DFT results

Compound  Space group  System  Method  Remark  Result  experiment
ordered Mg<sub>0.25</sub>Zn<sub>0.75</sub>O  Cc, No. 9  -  PBEsol  -  cell volume per atom 11.9 Å³ per atom  -
Al<sub>3</sub>PAs<sub>2</sub>  Imm2, No. 44  cell parameters taken from Ga<sub>3</sub>PAs<sub>2</sub>  r²SCAN0  -  calculated band gap 2.96 eV  -
CsLaHf<sub>2</sub>O<sub>6</sub>  P4/mmm, No. 123  -  PBE  doubtful  CBM effective mass 0.59 m0  -
CaLuScTe<sub>2</sub>Se<sub>2</sub>  P2/m, No. 10  -  PET-OMat-S (machine-learned potential)  without LO-TO splitting  highest phonon wavenumber at q = 0 (without LO–TO splitting) 233 1/cm  -
Ti2CN  Cm  -  PET-OMat-S (machine-learned potential)  -  formation energy from the elements -1.36 eV per atom  -
GdY<sub>2</sub>MoB<sub>7</sub>  Cmcm, No. 63  -  PBE+U  -  a-axis length 3.486 Å; lattice parameter b 15.99 Å; unit-cell edge length c 9.523 Å  -
TaNb<sub>5</sub>P<sub>6</sub>  Imm2, No. 44  under biaxial strain of +2.4% in the (010) plane  LDA  -  average DOS within approximately ±0.4 eV of the Fermi level 0.288 states/eV per atom  -
Fe<sub>2</sub>PtNi  P2/m, No. 10  +3% uniaxial deformation along [010], cell otherwise fixed  PBE  -  total magnetic moment per atom 1.64 μB/atom  -
BaLaSn2O6  R32  at 6 GPa  PBE  -  cell volume per atom 14.5 Å³ per atom  -
zinc-blende ZnSe  F-43m  -  PBEsol  -  cell volume per atom 22.4 Å³ per atom  volume = 22.55 Å³/atom (diffraction)
Sb<sub>3</sub>B<sub>5</sub>N<sub>8</sub>  P3m1, No. 156  -  PBE+D2  doubtful: it includes the strain energy of another functional's geometry  formation energy from the elements 0.18 eV per atom  -
scandium oxide  R3m, No. 160  +2.4% uniaxial deformation along [11-20]  CHGNet 0.3.0 (machine-learned potential)  -  cell volume per atom 12.6 Å³ per atom  unstrained Sc2O3 (Ia-3): volume = 11.80 Å³/atom (diffraction)
Ta<sub>3</sub>VC<sub>4</sub>  Pm-3m, No. 221  -  r2SCAN  -  formation energy from the elements -0.67 eV per atom  -
yttrium indium oxide  R3c, No. 161  -  WC  -  directionally averaged hole effective mass (harmonic mean) 2.033 m0  -
Al4Hf3C6  R-3m  -2.25% biaxial strain in the (0001) plane  PBEsol  -  a-axis length 3.227 Å; unit-cell edge length c 49.15 Å; ρ 8.041 g cm⁻³; nearest-neighbor distance averaged over all atoms 2.081 Å; d<sub>min</sub>(Al–first shell) 1.895 Å; longest Al bond length in the first coordination shell 2.213 Å  -
ε-tantalum nitride  P-62m, No. 189  under biaxial strain of -3% in the (0001) plane  AM05  -  calculated band gap 0.00 eV  unstrained TaN (ε, hexagonal, P-62m): band gap = 0 eV (a metal, no gap)
ZnSc2S2Se2  Cmm2  -  HSEsol  -  calculated band gap 2.83 eV  -
K3BrI2  P-3m1  -  HSE06  -  calculated min. direct gap 4.521 eV  -
RhCuAl2  P4mm  +2% biaxial strain in the (001) plane, other dimensions held  PET-MAD-S 1.6 (machine-learned potential)  -  strain energy 9.853 meV per atom; mean in-plane stress σ<sub>∥</sub> (positive = tensile) 5.634 GPa  -
SnO2  Fd-3m  -  PBE  -  cell volume per atom 29.7 Å³ per atom  SnO2 (P42/mnm): volume = 11.91 Å³/atom (diffraction)
AgC6  P6/mmm  -  LDA+SOC  -  average DOS within approximately ±0.2 eV of the Fermi level 0.128 states/eV per atom  -
RbAgO  I4/mmm, No. 139  under biaxial strain of -1% in the (100) plane  GLLB-SC  doubtful  directionally averaged hole effective mass (harmonic mean) 3.663 m0  -
CoNiF<sub>4</sub>  Cmmm, No. 65  -  LDA (VWN)+U  -  total magnetic moment per atom 0.17 μB/atom  -
potassium fluoride  Fm-3m, No. 225  -  SCAN  -  CBM effective mass 0.54 m0  -